First-principles data

Task: estimate the DFT (PBE) result for NaCl-type ScAs (remark: without LO-TO splitting).
Answer: highest-frequency Γ mode without LO–TO splitting 233 cm⁻¹

Q: What does HSE06@PBE give for NaSbF6 (Fm-3m, No. 225) (+1.5% axial strain in the [111] direction)?
A: The calculated lowest direct band-gap energy E_dir is 7.703 eV.

Task: estimate the DFT (PBEsol) result for tiemannite (HgSe).
Answer: incompressibility 51 GPa
Experimentally, it has a bulk modulus of 51.6 GPa (zinc blende, high-pressure elastic constant measurement).

Q: What does DFT (LDA) give for rock-salt BaTe (under biaxial strain of -1% in the (110) plane)?
A: The V/N is 40.1 Å^3/atom.
As measured, unstrained BaTe (Fm-3m) has a volume of 42.62 Å³/atom (diffraction).

Task: estimate the rSCAN result for face-centered cubic Pd (P = 4 GPa).
Answer: calculated band gap E_g 0.00 eV
Measurements on Pd (Fm-3m) at ambient pressure find a band gap of 0 eV (a metal, no gap).

Task: estimate the PET-OMat-S (machine-learned potential) result for HfTi2C3 (P-3m1).
Answer: V/N 11.0 Å^3/atom

Task: estimate the HSE06@PBE result for rorisite (CaFCl) (P4/nmm, No. 129) (under biaxial strain of -1.5% in the (001) plane).
Answer: calculated band gap E_g 7.34 eV

Q: What does bond-order (force field) give for wurtzite CdSe (P63mc)?
A: The V/N is 27.6 Å^3/atom.
Experimentally, it has a volume of 28.05 Å³/atom (diffraction).